Simulation summary

C1 Re2 Si1 Y1 in Cmcm by DFT-PBE -> atomic volume 15.7 A^3/atom
trigonal Te in P3221, -0.5% uniaxial strain along [1-100] by PBE+D3(BJ) -> atomic volume 32.0 A^3/atom; vs measured: unstrained Te (P3121): volume 33.94 Å³/atom (diffraction)
Ca1 Nb2 O6 Pb1 in P4mm by MACE-MPA-0 (machine-learned potential) -> atomic volume 13.6 A^3/atom
MgTl2N2 in R-3m by MACE-MPA-0 (machine-learned potential) -> bulk modulus B 83 GPa
Hf5 N6 Zr1 in P-6m2, -2% biaxial strain in the (0001) plane by DFT-r2SCAN (remark: doubtful) -> energy relative to the unstrained structure 20.52 meV atom⁻¹
Fe3GaO6 in R3, +1% biaxial strain in the (0001) plane by DFT (LDA) -> magnetic moment per atom 0.50 μ_B/atom
B4 Co1 Fe2 Ni1 in Pm by DFT-PBEsol -> smallest first-neighbour distance of boron 1.793 Å, maximum first-shell B–neighbour separation r_max 1.819 Å
ordered Ta0.5Nb0.5N in Imm2 by PET-OMAD-S (machine-learned potential) -> atomic volume 10.7 A^3/atom
Al1 Cl4 Cu1 in P2/m, +2.4% uniaxial strain along [100], other dimensions held by PBE+D4 -> energy relative to the unstrained structure 0.926 meV atom⁻¹, stress along the uniaxial loading direction (positive for tension) 0.554 GPa
Hf1 Nb1 O4 in P-4m2 by vdW-DF-cx (remark: doubtful: it includes the strain energy of another functional's geometry) -> formation energy -3.12 eV per atom
ordered Mg2Ge0.5Si0.5O4 in F-43m by PBE0 -> calculated lowest direct band-gap energy E_dir 6.604 eV
hcp Hf in P63/mmc by SevenNet-0 (machine-learned potential) -> lowest zone-center optical phonon frequency (negative if imaginary) 35.39 cm-1
Al1 B3 N2 Sb2 in R3m by revTPSS (remark: doubtful: it includes the strain energy of another functional's geometry) -> formation energy 0.27 eV per atom
ordered Sn0.4375Si0.5625 in R3m, -3% biaxial strain in the (0001) plane by GFN1-xTB (tight binding) -> energy relative to the unstrained structure 13.89 meV atom⁻¹, mean in-plane stress (negative in compression) -2.914 GPa
In2SbP in P-4m2, on the lattice of In2AsP by PBE+D3(BJ) (remark: doubtful: so small a gap may close between the k-points) -> calculated bandgap energy 0.07 eV
TiNbAlC in P-6m2, +0.8% biaxial strain in the (0001) plane by DFT (LDA) -> atomic volume 13.8 A^3/atom
O14 P4 Ti1 V1 in P1, +1% biaxial strain in the (001) plane by PET-OMat-S (machine-learned potential) -> atomic volume 13.6 A^3/atom
Li2PdO2 in Immm by DFT-r2SCAN -> atomic volume 10.3 A^3/atom; vs measured: volume 10.41 Å³/atom (diffraction)
ordered In0.5Ga0.5Se0.5Te0.5 in R3m, -3% biaxial strain in the (0001) plane by HSE06@PBE -> calculated bandgap energy 1.34 eV
Co3 Ni3 Pt1 W1 in P-4m2, +1% uniaxial strain along [110] by DFT-r2SCAN -> mean transverse normal strain -0.276 %
rutile VO2 in P42/mnm, -1% uniaxial strain along [001] by PET-OMat-S (machine-learned potential) (remark: doubtful: it relaxed to a cell whose proportions differ from the given one's by over 8%) -> energy relative to the unstrained structure 0.877 meV atom⁻¹, stress along the uniaxial loading direction (positive for tension) -2.562 GPa
ordered TiSn0.5Si0.5O4 in Pmmm, at 8 GPa by DFT-r2SCAN -> maximum first-shell O–neighbour separation r_max 2.047 Å, (V − V0)/V0 -3.083 %
O5 Ta1 V1 in P21/m by DFT-PBE -> a-axis lattice constant 3.970 Å, unit-cell edge length b 3.746 Å, lattice constant c 12.49 Å, theoretical density 5.575 g/cm3, mean NN distance 1.802 Å, conventional-cell β 90.12 °
MoNi in P-6m2 by DFT (LDA) -> density of states within about 0.2 eV of the Fermi energy 0.928 states/eV per atom, average electron speed at the Fermi level 4.606 10⁵ m/s
CaCu5-type LaNi5 in P6/mmm by DFT-PBEsol -> a-axis lattice constant 4.916 Å, lattice constant c 3.921 Å, theoretical density 8.748 g/cm3, mean NN distance 2.490 Å, smallest first-neighbour distance of nickel 2.420 Å, maximum first-shell Ni–neighbour separation r_max 2.458 Å; vs measured: a = 5.016, c = 3.983 Å (D2d), density 8.3 g/cm³ (298 K, as-cast)
Ba1 Pd2 Sb2 in P4/mmm by DFT-PBEsol -> density of states within about 0.2 eV of the Fermi energy 0.395 states/eV per atom
As1 Br1 W1, freestanding sheet by DFT-PBEsol (remark: without LO-TO splitting) -> highest-frequency Γ mode without LO–TO splitting 280 cm-1
Mg1 S1 in P63mc, +1% biaxial strain in the (0001) plane by DFT-PBEsol -> lowest zone-center optical phonon frequency (negative if imaginary) 35.06 cm-1, average ε∞ 4.144, static refractive index n(0) averaged over directions 2.036, birefringence (ne − no) 0.004; vs measured: unstrained Mg1 S1 (B1, Fm-3m): refractive index 2.271 (at 589 nm); unstrained Mg1 S1 (rock salt, Fm-3m): electronic permittivity 5.1
AuHO2, sheet, +1.5% uniaxial strain along a shortest lattice vector, other dimensions held by DFT (LDA) (remark: doubtful) -> valence band maximum below the vacuum level 6.18 eV
ordered Hf0.25Zr0.75O2 in P-4m2, -1% uniaxial strain along [110] by PET-MAD-S 1.6+D3(BJ) (machine-learned potential) -> atomic volume 11.1 A^3/atom
ordered GaSe0.5S0.5, freestanding sheet by DFT-HSE06 -> calculated lowest direct band-gap energy E_dir 3.047 eV
In1 O7 Si2 Y1 in C2 by SevenNet-l3i5 (machine-learned potential) -> GH 57.38 GPa, E_VRH 151.2 GPa, polycrystalline Poisson's ratio ν (Hill average) 0.318, isotropic aggregate VP 7.016 km s⁻¹, isotropic aggregate VS 3.626 km s⁻¹, elastic Debye temperature θD 515.8 K